## H3KO2 (P21/c)
HSE06+D3 results
volume: 10.1 Å³/atom

## BaCsI6Lu (P-31c)
PBE results
volume: 57.4 Å³/atom

## Cl2MgTe2W (P3m1)
r2SCAN+rVV10 results
volume: 24.4 Å³/atom

## Zr2InN (P63/mmc)
r2SCAN results
volume: 17.5 Å³/atom

## CIr3Ta5 (P63/mcm)
r2SCAN results
volume: 15.3 Å³/atom

## BeCo2Ti (Fm-3m)
PBE results
volume: 10.9 Å³/atom

## InO(OH) (P213)
r2SCAN results
volume: 9.5 Å³/atom
measured: InO(OH) (Pmn21): volume 9.80 Å³/atom (diffraction)

## CuNi3O4 (I4/mmm)
r2SCAN results
volume: 9.1 Å³/atom

## Li3Mn2NbO6 (C2/m)
r2SCAN+U results
volume: 10.1 Å³/atom

## AgCl4Ni (P1)
r2SCAN+U results
volume: 23.0 Å³/atom

## BaPb3Pd2 (P6/mmm)
r2SCAN results
volume: 27.0 Å³/atom

## W2Co3Si (P63/mmc)
r2SCAN results
volume: 11.8 Å³/atom

## SnI4 (P-43m)
r2SCAN+rVV10 results
volume: 45.0 Å³/atom
measured: SnI4 (Pa-3): volume 46.07 Å³/atom (diffraction)

## CsI4KTe (P-1)
r2SCAN results
volume: 50.9 Å³/atom

## chromium dinitride (Fd-3m)
r2SCAN results
volume: 20.5 Å³/atom

## thallium(I) orthovanadate (P63mc)
r2SCAN results
volume: 20.9 Å³/atom

## potassium thiogallate (I-42d)
r2SCAN results
volume: 25.2 Å³/atom

## GeLaRh (Pnma)
r2SCAN results
volume: 20.4 Å³/atom

## Fe9Ni3O16 (P2)
r2SCAN+U results
volume: 10.5 Å³/atom

## BiCuRaS3 (P4/nmm)
r2SCAN results
volume: 24.8 Å³/atom

## ordered Mg0.5Zn0.5S (I-42d)
r2SCANh results
volume: 21.1 Å³/atom

## SrFeO3 (C2/m)
r2SCAN+U results
volume: 12.1 Å³/atom

## Be2Co5Mn (R-3m)
r2SCAN results
volume: 10.1 Å³/atom

## rubidium hydride (Cmcm)
r2SCAN+rVV10 results
volume: 23.9 Å³/atom
measured: RbH (Fm-3m): volume 27.35 Å³/atom (298 K, diffraction)

## cesium thorate (P63/mcm)
r2SCAN+rVV10 results
volume: 21.8 Å³/atom

## CaHfLu2O6 (Pc)
r2SCAN results
volume: 12.9 Å³/atom

## CaCr3O4 (Pm-3n)
r2SCAN results
volume: 11.3 Å³/atom

## cesium hexafluoroantimonate (P-31c)
r2SCAN results
volume: 24.7 Å³/atom
measured: CsSbF6 (R-3): volume 18.62 Å³/atom (diffraction)

## B4Os4Y (P42/n)
r2SCAN results
volume: 12.6 Å³/atom

## Co3ZnGe2 (P6/mmm)
r2SCAN results
volume: 13.7 Å³/atom

## MnNa2O6Te (P21/c)
r2SCAN results
volume: 10.3 Å³/atom

## NpRuZn (Imma)
PBE results
volume: 17.1 Å³/atom